With r2SCAN+rVV10, we obtain for rhombohedral GaAlO3 (R3m, No. 160) a calculated band gap of 2.44 eV. Experimentally, GaAlO3 (alloy, R-3c) has a band gap of 6.45 eV (film, XPS energy-loss onset).